DFT results

According to r2SCAN, PbSi2 [P3m1, #156] has a density of states within about 0.4 eV of the Fermi energy of 0.191 states/eV per atom. At the LDA level, MgPbPt6O8 [Pm-3, #200] (remark: doubtful) shows a density of states within about 0.4 eV of the Fermi energy of 0.250 states/eV per atom. At the r2SCAN level, PbRe2O6 [R-3m] shows a density of states within about 0.4 eV of the Fermi energy of 0.382 states/eV per atom. At the r2SCAN level, Nb2CN [Fd-3m] shows a density of states within about 0.4 eV of the Fermi energy of 0.339 states/eV per atom. At the PBEsol level, Au5CoSn6 [P-3m1, #164] shows a density of states within about 0.4 eV of the Fermi energy of 0.443 states/eV per atom. At the PBEsol level, Ba3Ag2 [R-3, #148] (+1% uniaxial strain along [11-20]) shows a density of states within about 0.4 eV of the Fermi energy of 0.909 states/eV per atom, an E_strain of 0.181 meV per atom and a uniaxial tensile stress (negative in compression) of 0.190 GPa. At the LDA level, Fe7O8 [R-3m] (-3% uniaxial strain along [0001]) shows a density of states within about 0.4 eV of the Fermi energy of 0.930 states/eV per atom, a spin polarisation near the Fermi level of -5.50 % and a largest on-site spin moment of 3.379 μB. According to PBEsol, MgMn6Sn6 [P6/mmm] (spins ferromagnetic) has a density of states within about 0.4 eV of the Fermi energy of 0.607 states/eV per atom, a spin polarisation near the Fermi level of -29.08 % and a largest on-site spin moment of 2.314 μB. In the lab, MgMn6Sn6 (P6/mmm) shows an ordered moment of 2.32 μB (powder, for Mn, 2 K, neutron diffraction). According to LDA, VMoGe4 [P21/m, #11] (-3% uniaxial strain along [100]) has a density of states within about 0.4 eV of the Fermi energy of 0.441 states/eV per atom. According to PBEsol, Ru4RhCoAl6 [P4mm, #99] (+2.25% biaxial strain in the (001) plane, other dimensions held) (remark: doubtful) has a density of states within about 0.4 eV of the Fermi energy of 0.588 states/eV per atom. At the PBE level, TaWCrC [P-6m2, #187] shows a density of states within about 0.4 eV of the Fermi energy of 0.751 states/eV per atom. According to rVV10, Ge5C7 [P3m1] (-1% biaxial strain in the (0001) plane) has a density of states within about 0.4 eV of the Fermi energy of 0.146 states/eV per atom, an E_strain of 2.872 meV per atom and a half-trace of the in-plane stress tensor (compression negative) of -3.916 GPa. According to r2SCAN, Fe [I4/mmm] (+2.4% uniaxial strain along [001]) has a density of states within about 0.4 eV of the Fermi energy of 1.085 states/eV per atom, a frequency of the highest optical mode at Γ in the computed cell of 295.0 cm⁻¹, a largest on-site spin moment of 2.550 μB, an E_strain of 4.014 meV per atom and a uniaxial tensile stress (negative in compression) of 5.038 GPa. When unstrained Fe (γ, Fm-3m) is measured, the ordered moment is 0.7 μB (for Fe, neutron diffraction). At the PBEsol level, Ni8Ge3Si5 [Pm] (-1.5% biaxial strain in the (001) plane) shows a density of states within about 0.4 eV of the Fermi energy of 0.294 states/eV per atom, an E_strain of 5.506 meV per atom and a half-trace of the in-plane stress tensor (compression negative) of -4.622 GPa. According to PBEsol, MgHgTe2 [Fd-3m] has a density of states within about 0.4 eV of the Fermi energy of 0.441 states/eV per atom and a total-energy difference E − E(ordered P4/mmm) of 57.91 meV per atom. At the SCAN level, V6CN5 [P2/m] shows a density of states within about 0.4 eV of the Fermi energy of 0.764 states/eV per atom. According to rVV10, Cd3Sn2ZnO6 [P4mm] has a density of states within about 0.4 eV of the Fermi energy of 0.088 states/eV per atom. According to r²SCAN+D3(BJ)+SOC, Sb3B5N8 [P3m1, #156] has a density of states within about 0.4 eV of the Fermi energy of 0.082 states/eV per atom. At the PBEsol level, Hf5ZrN6 [P2/m, #10] shows a density of states within about 0.4 eV of the Fermi energy of 0.295 states/eV per atom. At the PBEsol level, Pt2Si [Pnnm] shows a density of states within about 0.4 eV of the Fermi energy of 0.404 states/eV per atom. At the PBE level, Be2NiCdAl2 [Pm, #6] (at 12 GPa) shows a density of states within about 0.4 eV of the Fermi energy of 0.314 states/eV per atom. At the r2SCAN level, Ni8GeSi3 [Pm] (-3.6% uniaxial strain along [001], other dimensions held) shows a density of states within about 0.4 eV of the Fermi energy of 0.388 states/eV per atom. At the r2SCAN level, Ba3ZrTi2Se9 [P4mm, #99] shows a density of states within about 0.4 eV of the Fermi energy of 0.185 states/eV per atom. At the PBEsol level, a 2D form of NiO (on the lattice of SnO) shows a density of states within about 0.4 eV of the Fermi energy of 1.055 states/eV per atom, a spin polarisation near the Fermi level of -30.39 % and a largest on-site spin moment of 0.568 μB.